Formula  Space group  Case  experimental value  Method  Remark  Result
YHf3Sb2  P4/nmm  -  -  r2SCAN  -  weighted surface energy of the Wulff shape 1.18 J m-2; surface area fraction of the dominant form on the equilibrium crystal shape 41 %; equilibrium morphology flatness 1.36; elongation of the equilibrium crystal shape 1; equilibrium crystal shape (ECS) sphericity Ψ 0.90; nanoparticle formation energy (size 5 nm) -0.430 eV/atom
B2SeS  R3m  -  -  HSE06  -  calculated minimum direct band gap 4.08 eV
Al3C3Dy  #160  -  -  the study of doping limits (r2SCAN+rVV10, against HSE06's band edges)  -  n-type doping limit below the CBM -1.21 eV; E_pin(p-type) − E_VBM 0.35 eV
Ag4In2Mg13PbTe20  #1  -  -  r2SCAN+rVV10  -  formation energy -0.70 eV/atom
CsCl-type AlIr  -  -  formation enthalpy -185 kJ/mol, or -0.961 eV per atom (give or take 0.018, by direct synthesis calorimetry)  r2SCAN  -  formation energy -1.04 eV/atom
Au2LaPt3  #160  -  -  r2SCAN  -  magnetic moment per atom 0.00 μB/atom
AlBaO6PrTi  #11  Na_i center  -  r2SCAN, against HSE06's band edges  4f levels left out  donor level below the CBM 0.62 eV; depth of the defect's deepest level from the nearer band edge 0.62 eV
chalcopyrite CuFeS2 (112)  -  -  -  r2SCAN  may be polar  E_surf 0.74 J m-2
Li2CuO2  Immm  -  -  r2SCAN+U  -  shear modulus 50 GPa; Young's modulus of elasticity 129 GPa
N4NaTaZr2  #166  -  -  r2SCAN  -  magnetic moment per atom 0.00 μB/atom
GeIrPt6 (331)  #225  -  -  r2SCAN  -  E_surf 1.65 J m-2
N4O8Rb3Ti8  #164  -  -  r2SCAN  -  formation energy -2.48 eV/atom
RbBa2AgHg2Se2S2F2  C2/m  (010) surface  -  r2SCAN  may be polar  E_surf 0.70 J m-2
SrScSb  I4/mmm  -  -  r2SCAN  the magnetic order is undecided  magnetic moment per atom 0.27 μB/atom
NNbO7Rb4Sr2Zr  #1  -  -  r2SCAN+rVV10  -  mean atomic volume 16.9 A^3/atom
BiAlO3  Pcca  -  -  a fit to the RPA's screening (on r2SCAN's bands)  -  inverse range of the dielectric screening 1.33 Å⁻¹
CsSbSe2  #14  -  -  r2SCAN  -  magnetic moment per atom 0.00 μB/atom
BLaO5Si stillwellite  #144  -  -  DD-RSH-CAM with spin-orbit coupling  -  calculated Eg^dir − Eg (DD-RSH-CAM) 0.00 eV
Rh2ZnGe  Fm-3m  -  -  r2SCAN  -  ρ_calc 10.60 g cm⁻³; signed distance to the hull of all other phases (positive above) 49 meV atom⁻¹; E_coh 4.58 eV/atom; density of states at the Fermi level 0.35 per eV per atom
Co4FeMn3 (102)  #123  -  -  r2SCAN  -  work function 4.10 eV
Br4Nb3Te2  #2  -  -  r2SCAN+D4  -  ρ_calc 5.82 g cm⁻³; signed distance to the hull of all other phases (positive above) 141 meV atom⁻¹
langbeinite-type Mg2O12Rb2W3  -  -  -  derived from HSE06, and from the study of self-trapping (r2SCAN, with the carrier's self-interaction removed), with any spin-orbit correction  -  calculated bandgap with any SOC correction, minus the depth of the electron polaron level 3.33 eV
Dy2SiO5  C2/c  -  -  r2SCAN  -  shear modulus 59 GPa; Young's modulus of elasticity 151 GPa
ordered Mg0.75Zn1.25PtO4  #8  -  -  HSE06  -  magnetic moment per atom 0.00 μB/atom